Calculated properties

Within GGA-PBEsol, Cd4SeS3 (P-43m) (remark: doubtful) is found to have an average high-frequency dielectric constant of 7.071 and a long-wavelength index of refraction (isotropic average) of 2.659. Experiment gives CdSe0.25S0.75 (alloy, P63mc) a refractive index of 2.32 (film, transmission). tetragonal ordered Ga0.5Al0.5As (P-4m2) (biaxial ε∥ = -1.5%, (001) plane) was studied in GGA-PBEsol (remark: doubtful), where its average high-frequency dielectric constant equals 11.55. tetragonal ordered Zr0.5Ti0.5O2 (I-4m2) (biaxial ε∥ = -1%, (001) plane) was studied in DFT-LDA, where its average high-frequency dielectric constant equals 5.587, its long-wavelength index of refraction (isotropic average) equals 2.364 and its optical birefringence (extraordinary minus ordinary) equals -0.159. Measurements on Zr0.5Ti0.5O2 (Pbcn) find a refractive index of 2.2 (film, at 500 nm). trigonal ordered W0.75Mo0.25S1.75Se0.25 (P3m1) was studied in PBE+D3(BJ) (remark: doubtful), where its average high-frequency dielectric constant equals 12.18.